With PBEsol, we obtain for anatase (titania) (under biaxial strain of -3% in the (110) plane) (remark: doubtful) a hole mass (harmonic mean over directions) of 1.357 m_e. Experiment gives unstrained TiO2 (anatase, I41/amd) a hole mass of 0.8 m_e.
Calculations on Co3Mn2S2 (R-3m) with PBE yield a density of states within about 0.2 eV of the Fermi level of 0.802 states/eV per atom, a spin polarisation near the Fermi level of 58.70 % and a largest spin moment on one atom of 3.545 μB.
With Stillinger-Weber (force field), we obtain for Zn₂SSe (P4̄m2, #115) (ordered P4̄m2 structure with 33% unlike-atom pairs) a volume of 21 Å³/atom.
With PBEsol, we obtain for inverse perovskite AlTi₃N (remark: without LO-TO splitting) a top optical phonon of 649 cm-1.
With PBE, we obtain for GdZn (Pm-3m) (at 4 GPa) a volume of 22 Å³/atom. Experiment gives GdZn (Pm-3m) at ambient pressure a volume of 23.68 Å³/atom (diffraction).
With PBEsol, we obtain for KLaMg₂O₄ (potassium lanthanum magnesium oxide) (P4/mmm, #123) a calculated smallest direct gap of 1.198 eV.
Calculations on GeSi₉ (Cm, #8) (at 6 GPa) with GFN1-xTB (tight binding) yield a volume of 21 Å³/atom.
Calculations on 3R-molybdenum(IV) selenide (R3m, #160) with rev-vdW-DF2 yield a lowest optical phonon at the zone centre (negative if imaginary) of 163.1 cm⁻¹.
Calculations on MoWGe₂ (molybdenum tungsten germanide) (P2₁, #4) with LDA yield an energy of formation of 0.0 eV/atom.
With r2SCAN, we obtain for rutile-type zirconium oxide a volume of 13 Å³/atom. In the lab, ZrO2 (P21/c) shows a volume of 11.72 Å³/atom (diffraction).
Calculations on an isolated sheet of HfSSe with PBEsol yield an electron affinity of 5.0 eV.
Calculations on GaInPAs (R3m, #160) with PBE0 yield a calculated band gap of 1.3 eV.